Computed values

HSE06 hybrid DFT run on Ba2TiTaO6 (space group Fm-3m) finished: N(E) within ~0.2 eV of E_F = 0.193 states/eV per atom, Voigt–Reuss–Hill shear modulus = 105.9 GPa, polycrystalline Young's modulus (Hill) = 266.4 GPa, second-order elastic constant C11 = 324.1 GPa, second-order elastic constant C12 = 112.7 GPa, second-order elastic constant C44 = 106.0 GPa
HSE06 hybrid DFT run on LaAu4Sn (space group #191) finished: V/N = 22.3 Å³ per atom
r2SCAN+D3(BJ) run on NaAlH4 (space group Cmcm) finished: m_e* = 0.83 m_0
DFT (PBEsol) run on La2CoGa (space group #160) finished: compression modulus = 37 GPa
rVV10 run on CaGe3S4 (space group Pm), +2.4% biaxial strain in the (010) plane finished: a-axis lattice constant = 4.179 Å, lattice constant b = 3.838 Å, unit-cell edge length c = 11.60 Å, ρ_calc = 3.450 g/cm^3, average nearest-neighbor distance ⟨d_NN⟩ = 2.575 Å, shortest Ge–neighbor distance in the first coordination shell = 2.527 Å
HSE06 hybrid DFT run on BaS2 (space group #71) (remark: without LO-TO splitting) finished: highest optical phonon frequency at Γ = 503 cm^-1; vs measured: BaS2 (C2/c): highest zone-centre phonon 474 cm⁻¹ (nanostructure, Raman)
r2SCAN meta-GGA run on Ca4Sn2Te7Se (space group #6) finished: mean first-shell distance at the Te site = 3.166 Å
DFT-LDA run on BiSbSe2Te (space group #8) finished: formation energy per atom = -0.25 eV/atom
DFT (PBEsol) run on KSrBiBr6 (space group #149) finished: m_e* = 0.97 m_0
r2SCAN meta-GGA run on Si3Ge2Sn (space group #119), uniaxial strain ε = -1.2% along [001] finished: softest optical mode frequency at q = 0 (negative if unstable) = 67.80 cm^-1, lattice thermal conductivity at room temperature, averaged over x, y and z = 30.50 W/m·K, phonon thermal conductivity perpendicular to the c-axis at room temperature = 35.75 W/m·K, isotropic average of the lattice thermal conductivity tensor at room temperature in the absence of isotopic disorder = 33.93 W/m·K
vdW-DF3-opt2 run on BiAlF6 (space group #148), under 8 GPa finished: V/N = 11.8 Å³ per atom
r2SCAN meta-GGA run on BaMgIn3 (space group I-4m2), -1% biaxial strain in the (001) plane finished: V/N = 29.1 Å³ per atom